Computed values

Task: estimate the PET-OMat-S (machine-learned potential) result for MoBO4 [I-4] (remark: doubtful: it relaxed to a cell whose proportions differ from the given one's by over 8%).
Answer: volume 15.2 Å³/atom

Q: What does DFT (r2SCAN) give for AgBiCsRb [P21/m]?
A: The volume is 42.0 Å³/atom.

In the lab, Fe2O3 (R-3c) shows a saturation moment per atom of 0.002 μB (α (hematite), in a saturating field, along perpendicular to [111], weak ferromagnetic moment of canted antiferromagnet).
Q: What does DFT-PBEsol give for alpha-Fe2O3 [R-3c]?
A: The net magnetic moment is 0.40 μB/atom.

Task: estimate the hybrid DFT (HSE06) result for AgAl5Ti4 [P4/mmm] (uniaxially strained by +0.8% along [001]).
Answer: density of states within about 0.2 eV of the Fermi level 0.394 states/eV per atom

Task: estimate the hybrid DFT (HSE06) result for SrMg2Au2Pb2 [R-3m] (on the lattice of SrMg2Au2Sn2).
Answer: theoretical band gap 0.00 eV

Task: estimate the DFT (r2SCAN) result for Sc3Pd2GaSn3 [P-6].
Answer: density of states within about 0.2 eV of the Fermi level 0.484 states/eV per atom

Task: estimate the PET-OMat-S (machine-learned potential) result for BeS5Zn4 [R3m].
Answer: lowest optical phonon at the zone centre (negative if imaginary) 52.31 cm⁻¹

Task: estimate the PBEsol+SOC result for AlB2-type B2Cr ((0001)-plane biaxial strain: +1.5%).
Answer: net magnetic moment 0.12 μB/atom

In the lab, unstrained MnO2 (P42/mnm) shows a volume of 9.21 Å³/atom (diffraction).
Q: What does PET-OMat-S (machine-learned potential) give for MnO2 [Pnnm] ((001)-plane biaxial strain: +1.5%)?
A: The volume is 10.0 Å³/atom.

When C15H15N3O2 (P-1) at ambient pressure is measured, the volume is 9.46 Å³/atom (120 K, diffraction).
Q: What does vdW-DF2 give for C15H15N3O2 [P-1] (P = 3 GPa)?
A: The volume is 8.2 Å³/atom.

Q: What does DFT (r2SCAN) give for ZrTaGeSn [P3m1]?
A: The density of states within about 0.4 eV of the Fermi level is 0.509 states/eV per atom.

Q: What does DFT (r2SCAN) give for Cr2Nb6Sn [Imm2] ((001)-plane biaxial strain: +3%)?
A: The reflectance at 589 nm is 59.90 %, the refractive index at 589 nm is 3.590, the extinction coefficient at 589 nm is 3.840, the refractive index at 193 nm is 1.049 and the extinction coefficient at 193 nm is 2.724.

Task: estimate the hybrid DFT (HSE06) result for Ga2RuSc3Zn3 [P-62m].
Answer: volume 17.6 Å³/atom

Task: estimate the DD-r2SCANH result for CH3N3O2S [P-1] (+3% [001] uniaxial strain, lateral dimensions fixed).
Answer: theoretical smallest direct gap 8.434 eV

Q: What does PET-OMat-S (machine-learned potential) give for Co5Ni4 [I4/mmm] ([001]–[110] shear strain: +2.25%)?
A: The energy relative to the unstrained cell is 2.343 meV/atom and the shear stress is 3.113 GPa.

Q: What does DFT-PBEsol give for AlCu2GaTe4 [Pc]?
A: The formation energy is -0.27 eV/atom.